First-principles data

DFT-r2SCAN predicts that tetragonal As2Ge2Hf2Zn (space group P-4m2) has a volume of 18.7 Å³ per atom.

DFT-r2SCAN gives DyPaNi2B8 (space group Imm2) a volume of 10.0 Å³ per atom.

r2SCANh predicts that monoclinic Au8S16Sc7Y (space group Pm) has a volume of 21.2 Å³ per atom.

DFT-r2SCAN predicts that orthorhombic B6Sc2Zn (space group Pbam) has a volume of 9.6 Å³ per atom.

DFT-r2SCAN gives Zr2Nb2CN3 (space group P4mm) a volume of 11.6 Å³ per atom.

DFT-r2SCAN gives rhombohedral AlInMgS4 (space group R3m) a volume of 22.7 Å³ per atom.

DFT-r2SCAN predicts that orthorhombic Cd5Cs4Cu2S8 (space group Pnc2) has a volume of 28.5 Å³ per atom.

DFT-r2SCAN predicts that orthorhombic Al4MgP6Si (space group I212121) has a volume of 20.6 Å³ per atom.

r2SCAN+rVV10 predicts that K8Ag4InAl3As8 (space group P-42m) has a volume of 24.9 Å³ per atom.

DFT-r2SCAN gives MgZn4InAlO8 (space group Pm) a volume of 11.5 Å³ per atom.

r2SCAN+rVV10 predicts that monoclinic F6MoO2Te (space group Cm) has a volume of 15.1 Å³ per atom.

DFT-r2SCAN gives thoreaulite (O6SnTa2) a volume of 13.0 Å³ per atom. Measurements on O6SnTa2 (Cc) find a volume of 12.85 Å³/atom (diffraction).